With DFT (PBEsol), we obtain for Ta$_7$Mo (space group I4/mmm, No. 139) (+1% biaxial strain parallel to (001)) an electronic DOS in a window of about ±0.2 eV centered on the Fermi energy of 1.180 states/eV per atom and an average in-plane normal stress (+ tensile, − compressive) of 2.598 GPa.
With DFT (PBEsol), we obtain for Mn2Fe3Ni2 (space group I4mm) (-2% biaxial strain in the (110) plane) (remark: doubtful: the average over energy may be far from the value at the Fermi level itself, and can even change the other way) an electronic DOS in a window of about ±0.2 eV centered on the Fermi energy of 1.142 states/eV per atom.
With hybrid DFT (HSE06), we obtain for CoTi2Se4 (space group C2/m) an electronic DOS in a window of about ±0.2 eV centered on the Fermi energy of 0.232 states/eV per atom, a near-E$_F$ spin polarization of -48.71 % and a max. atomic spin moment m$_s$ of 1.983 μB.
Calculations on TiWN (space group P4/nmm, No. 129) with DFT (r2SCAN) yield an electronic DOS in a window of about ±0.2 eV centered on the Fermi energy of 0.605 states/eV per atom, a shear modulus (VRH average) of 135.3 GPa, a modulus of elasticity (Hill average) of 347.8 GPa, a C$_{11}$ of 435.2 GPa, a C$_{12}$ of 104.0 GPa and a C$_{13}$ of 219.9 GPa.
Calculations on BaZn$_2$Si (space group R3m, No. 160) with r²SCAN+rVV10 yield an electronic DOS in a window of about ±0.2 eV centered on the Fermi energy of 0.435 states/eV per atom and an avg. Fermi velocity v$_F$ of 4.136 10⁵ m/s.
Calculations on MnRh2In (space group P4/mmm) with rMS-RPBEl yield an electronic DOS in a window of about ±0.2 eV centered on the Fermi energy of 0.639 states/eV per atom, an avg. Fermi velocity v$_F$ of 2.871 10⁵ m/s, a near-E$_F$ spin polarization of 63.54 % and a max. atomic spin moment m$_s$ of 3.901 μB.
With DFT (PBEsol), we obtain for Rh$_3$VAs$_4$ (space group Pm, No. 6) (remark: doubtful: two programs disagree under PBEsol) an electronic DOS in a window of about ±0.2 eV centered on the Fermi energy of 0.631 states/eV per atom.
Calculations on Ti$_4$O$_5$ (space group I4/m, No. 87) (+2% biaxial strain parallel to (100)) with PBEsol+U yield an electronic DOS in a window of about ±0.2 eV centered on the Fermi energy of 0.413 states/eV per atom.
In the lab, unstrained NiFe (alloy, Fm-3m) shows an ordered moment of 2.6 μB (for Fe, neutron diffuse scattering). With SCAN+rVV10, we obtain for tetrataenite (NiFe) (sheared by +2.25% between the [001] and [100] axes) an electronic DOS in a window of about ±0.2 eV centered on the Fermi energy of 0.574 states/eV per atom, an avg. Fermi velocity v$_F$ of 5.467 10⁵ m/s, a near-E$_F$ spin polarization of -54.17 %, a max. atomic spin moment m$_s$ of 2.864 μB, a strain energy per atom of 2.002 meV per atom and a shear stress τ of 2.819 GPa.
Calculations on Nb2Co (space group P-3m1) with rSCAN yield an electronic DOS in a window of about ±0.2 eV centered on the Fermi energy of 0.757 states/eV per atom, a near-E$_F$ spin polarization of 25.56 % and a max. atomic spin moment m$_s$ of 1.573 μB.
Calculations on ZrAgAl (space group P-62m) with DFT (r2SCAN) yield an electronic DOS in a window of about ±0.2 eV centered on the Fermi energy of 0.357 states/eV per atom, a shear modulus (VRH average) of 58.70 GPa, a modulus of elasticity (Hill average) of 151.7 GPa, a C$_{11}$ of 189.5 GPa, a C$_{12}$ of 79.68 GPa and a C$_{13}$ of 95.29 GPa.
Calculations on IrCu$_2$Al$_4$ (space group Cmmm, No. 65) (at 6 GPa) with DFT (LDA) yield an electronic DOS in a window of about ±0.2 eV centered on the Fermi energy of 0.239 states/eV per atom.